PBE0@PBE predicts that Mg2Zn2SSe3 (P3m1) ((0001) biaxial strain, ε = +1%) has a calculated smallest direct gap of 3.625 eV. LDA predicts that barium disulfide (Cmmm) has a calculated smallest direct gap of 1.270 eV. Experimentally, BiSBr (Pnma) has a smallest direct gap of 1.97 eV (nanostructure, diffuse reflectance). PBE+D3 predicts that demicheleite-(Br) (bismuth sulfide bromide) (uniaxial strain ε = +2.25% along [010]) has a calculated smallest direct gap of 1.921 eV. PBEsol+D3(BJ) gives KSbN2O8 (R-3) (+1.5% biaxial strain in the (0001) plane) a calculated smallest direct gap of 2.209 eV. As measured, NaNbO3 (Pbcm) has a smallest direct gap of 4.45 eV (295 K, spectroscopic ellipsometry). HSE06@PBE gives cubic sodium niobium oxide a calculated smallest direct gap of 4.310 eV. PBE0+D3(BJ)-ATM gives InGa3Se3S (P3m1) (uniaxial strain ε = +3% along [1-100]) a calculated smallest direct gap of 1.756 eV. r2SCAN gives the tin strontium titanium oxide SnSrTi2O6 (P4mm) a calculated smallest direct gap of 2.590 eV. As measured, GaSb (P63mc) has a band gap of 0.84 eV (nanostructure, monochromated valence EELS onset). HSE06 gives wurtzite GaSb (P63mc) a calculated smallest direct gap of 0.270 eV. Measurements on SiC (cubic, F-43m) find a smallest direct gap of 6.0 eV (300 K). HSE06@PBE predicts that 19H-SiC (P3m1) has a calculated smallest direct gap of 4.152 eV. HSE06@PBE gives the aluminum indium phosphide Al3InP4 (Amm2) a calculated smallest direct gap of 2.204 eV. As measured, CeO2 (Fm-3m) has a smallest direct gap of 3.27 eV (cubic fluorite, powder, UV-vis absorption). PBEsol gives ceria (cerium dioxide) a calculated smallest direct gap of 2.053 eV. HSE06 gives Hf2N2O (Imm2) a calculated smallest direct gap of 4.292 eV. PBE0@PBE predicts that PbHf3O4H6 (Fm-3m) (at 12 GPa) has a calculated smallest direct gap of 3.521 eV. rSCAN predicts that SiGe (P3m1) has a calculated smallest direct gap of 1.167 eV. r2SCAN predicts that the indium scandium oxide InScO3 (P3m1) ((11-20) biaxial strain, ε = -2.4%) has a calculated smallest direct gap of 2.844 eV. Experiment gives LiO (P63/mmc) an optical gap of 3.0 eV (powder, 295 K, UV/Vis diffuse reflectance). PBE0 gives hexagonal lithium peroxide a calculated smallest direct gap of 5.153 eV. HSE06@PBE gives Ga2Al2PAs3 (P-4m2) (+1% biaxial strain in the (001) plane, other dimensions held) a calculated smallest direct gap of 1.867 eV. In the lab, WMoS2Se2 (alloy, P63/mmc) shows an optical gap of 1.74 eV (nanostructure, UV-Vis absorbance). HSE06 gives WMoS2Se2 (Pm) (+1% biaxial strain in the (001) plane) (remark: doubtful: the step to a band edge, which was taken from another method's bands, may not hold here) a calculated smallest direct gap of 1.688 eV. HSE06@PBE predicts that the cadmium tin oxide CdSnO2 (P4mm) (at 0.5 GPa) has a calculated smallest direct gap of 1.496 eV. rev-vdW-DF2 predicts that MoSeTe (P63mc) (+1.5% biaxial strain in the (0001) plane) has a calculated smallest direct gap of 1.107 eV. rev-vdW-DF2 predicts that Ge2TeSe (Pmc2_1) (uniaxial strain ε = -1.2% along [100]) has a calculated smallest direct gap of 0.482 eV. r2SCAN+rVV10 predicts that Hf3ZrS6Se2 (Pm) ((001)-plane biaxial strain: +4.5%, cell clamped out of plane) has a calculated smallest direct gap of 1.197 eV. As measured, Sr2PbO4 (Pbam) has an optical gap of 1.75 eV (roughly, at room temperature, by diffuse reflectance, on a powder). SCAN gives Sr2PbO4 (Pbam) a calculated smallest direct gap of 1.919 eV. HSEsol predicts that GeTiO3 (R-3) has a calculated smallest direct gap of 2.479 eV. GLLB-SC gives the scandium bismuth oxide ScBiO3 (P6_3/mmc) a calculated smallest direct gap of 3.677 eV. Experimentally, GaP0.5As0.5 (alloy, F-43m) has a smallest direct gap of 2.04 eV (polycrystal, 1e+17 carriers per cm³, 300 K, electroreflectance). HSE06@PBE gives CuAu-ordered Ga2PAs a calculated smallest direct gap of 1.585 eV. Experimentally, SiO2 (P42/mnm) has an optical gap of 8.75 eV (single crystal, 290 K, optical absorption threshold). WC predicts that fluorite-type silicon dioxide has a calculated smallest direct gap of 1.919 eV. PBE0 predicts that B8N6PAs (Pmm2) (remark: doubtful: the step to a band edge, which was taken from another method's bands, may not hold here) has a calculated smallest direct gap of 1.811 eV. HSE06@PBE predicts that CSiO4 (I4_1md) (uniaxial strain ε = -2.4% along [110]) has a calculated smallest direct gap of 7.152 eV. PBE0@PBE gives Sr2ZnMoO6 (Fm-3m) (+0.75% biaxial strain in the (110) plane) a calculated smallest direct gap of 4.860 eV. In experiments on GaAl3O6 (alloy, R-3c), the band gap is 7.88 eV (film, XPS energy-loss onset). WC predicts that the gallium aluminum oxide GaAl3O6 (R-3) ((0001) biaxial strain, ε = -2%) has a calculated smallest direct gap of 4.910 eV. GW (G0W0 from PBE) predicts that HfPtS4 (P2/m) (-3% uniaxial strain along [001]) has a calculated smallest direct gap of 1.555 eV.